Simulation summary

Crystal & Space group & Case & Method & Remark & Work function Φ [eV] & observed \\
\hline
YNi4Ga2Al & R-3m & (10-10) surface, 4.6 Å film & HISS & - & 4.08 & - \\
r-TiAl₂ & - & (001) face, d_slab = 6.0 Å & r2SCAN+rVV10 & - & 4.39 & - \\
Hf₂Ga₅ intermetallic & P4/mbm, No. 127 & (100) face, d_slab = 4.7 Å & DFT-r2SCAN & - & 3.89 & - \\
Ti8ZnSb2 & C2/m & (001) surface, 12.7 Å film & r2SCAN+rVV10 & - & 3.79 & - \\
half-Heusler YbPdBi & - & (110) face, d_slab = 9.4 Å & DFT-HSE06 & - & 3.80 & - \\
FeCoPd₄ intermetallic & P4/mmm, No. 123 & (101) face, d_slab = 10.5 Å & DFT-PBEsol & - & 4.66 & - \\
La₄YIn₅ intermetallic & P4/mmm, No. 123 & (110) face, d_slab = 5.4 Å & DFT-PBEsol & - & 2.97 & - \\
vanadium(IV) telluride & R3m, No. 160 & ultrathin sheet, 2-layer & rev-vdW-DF2 & - & 5.18 & VTe2 (P-3m1): work function = 4.7 eV (film, 1 layer, (001) face, 300 K, synchrotron photoemission) \\
SrAu₂Zn₂ intermetallic & I4/mmm, No. 139 & (100) face, d_slab = 4.2 Å & DFT-HSE06 & doubtful: the k-mesh, or the interpolation on it, may be too coarse & 3.38 & - \\
WIr₂Al₈ intermetallic & Immm, No. 71 & (001) face, d_slab = 16.5 Å & DFT-r2SCAN & - & 4.79 & - \\
platinum(IV) selenide & - & substitutional aluminum impurity at the platinum site in a sheet, on 1 of 12 sublattice sites & DFT (LDA) & - & 6.04 & - \\
LaAu₂ZnGa intermetallic & I4̄m2, No. 119 & (100) face, d_slab = 8.6 Å & DFT-r2SCAN & - & 3.75 & - \\
BaZn₂Al₅ intermetallic & Immm, No. 71 & (100) face, d_slab = 6.3 Å & DFT-HSE06 & - & 3.77 & - \\
strontium iron nitride SrFeN₂ & P2₁/c, No. 14 & (110) face, d_slab = 8.8 Å & r2SCAN+rVV10 & - & 1.98 & - \\
Y₃Cu₂Zn₄ intermetallic & C2/m, No. 12 & (001) face, d_slab = 7.6 Å & HSE12s & - & 3.63 & - \\
SrLaPt2As2 & P-3m1 & (11-20) surface, 6.4 Å film & DFT-PBEsol & - & 3.92 & - \\